With Stillinger-Weber (force field), we obtain for an atomically thin sheet of WTe$_{2}$ (biaxial strain ε$_{∥}$ = +0.8%) a strain energy of 1.501 meV atom⁻¹ and a mean in-plane 2D stress (positive = tensile) of 0.803 N/m.
Calculations on RbO$_{4}$Cl (F$\bar{4}$3m) (+2.4% equibiaxial strain in (001), other strain components zero) with PBE yield a mean distance to the closest neighbouring atom of 1.775 Å, a minimum first-shell distance around Cl of 1.472 Å and a maximum first-shell bond length around chlorine of 1.472 Å.
Calculations on Si2GeSn (Pmm2) (+3% uniaxial strain along [001]) with GFN1-xTB (tight binding) yield a strain energy of 3.884 meV atom⁻¹ and a uniaxial tensile stress (negative in compression) of 1.790 GPa.
Calculations on CaH$_{2}$ (Fm$\bar{3}$m) with r2SCAN+rVV10 (remark: without LO-TO splitting) yield an ω$_{max}$(Γ) of 980 cm^-1.
Calculations on In6WO12 (R-3) (+0.75% biaxial strain in the (0001) plane) with PBEsol yield a V/N of 12.4 Å3/atom. When unstrained In6WO12 (R-3) is measured, the volume is 12.19 Å³/atom (diffraction).
With PBEsol, we obtain for an atomically thin sheet of PtZrSSe$_{3}$ (biaxial strain ε$_{∥}$ = +1.5%) a mean distance to the closest neighbouring atom of 2.509 Å, a thickness d from the bottommost to the topmost atom of 3.262 Å, a minimum first-shell distance around Zr of 2.500 Å and a maximum first-shell bond length around zirconium of 2.800 Å.
Calculations on ReO3-type WO$_{3}$ (uniaxial strain ∥ [111]: -1.5%) with PBE0@PBE yield a calculated bandgap of 2.77 eV. In experiments on unstrained WO3 (P21/c), the band gap is 2.7 eV.
With LDA, we obtain for spinel CdCr$_{2}$Se$_{4}$ a V/N of 21.2 Å3/atom. Measurements on CdCr2Se4 (Fd-3m) find a volume of 22.07 Å³/atom (diffraction).
Calculations on In$_{2}$GaN$_{2}$As (Imm2) with PET-OMAD-S+D3(BJ) (machine-learned potential) yield a Debye characteristic temperature from elastic data of 332.7 K.
With PBE, we obtain for chalcopyrite CuInSe$_{2}$ (I$\bar{4}$2d) (uniaxial strain ∥ [001]: -3%) a V/N of 25.3 Å3/atom. As measured, unstrained CuInSe2 (I-42d) has a volume of 24.29 Å³/atom (diffraction).
With PET-OMat-S (machine-learned potential), we obtain for Al$_{5}$NP$_{3}$As (Cm) a modulus of rigidity (Hill average) of 47.68 GPa and a Hill Young's modulus E$_{H}$ of 120.8 GPa.
Calculations on CsCl-type MnPd with r2SCAN (remark: not the ground state) yield a total magnetic moment per atom of 2.28 μ_B/atom.